Calculations on Cd3N2 (space group R-3c) with r2SCAN meta-GGA yield a mean atomic volume of 16 Å3/atom.

With HSE06+D3(BJ), we obtain for C4Cl4S3 (space group No. 2) (P = 3 GPa) a mean atomic volume of 18 Å3/atom. When C4Cl4S3 (P-1) at ambient pressure is measured, the volume is 21.18 Å³/atom (180 K, diffraction).

Calculations on V4AuAlC2 (space group No. 187) with DFT-LDA yield a mean atomic volume of 12 Å3/atom.

Calculations on CaAu4Ag2 (space group I4/mmm) with r2SCAN meta-GGA yield a mean atomic volume of 20 Å3/atom.

With SevenNet-0 (machine-learned potential), we obtain for Zr4FeCu3 (space group No. 123) (remark: doubtful: it relaxed to a cell whose proportions differ from the given one's by over 8%) a mean atomic volume of 17 Å3/atom.

With r2SCAN meta-GGA, we obtain for Rb2K2Cd2SnSi (space group No. 38) a mean atomic volume of 38 Å3/atom.

Calculations on KNaTa2O6 (space group Amm2) (+4.5% biaxial strain in the (001) plane) with MACE-MPA-0 (machine-learned potential) yield a mean atomic volume of 14 Å3/atom.

Calculations on Ag4Au4Al (space group No. 8) (biaxially strained by -1% in the (001) plane) with PET-MAD-S 1.6 (machine-learned potential) yield a mean atomic volume of 17 Å3/atom.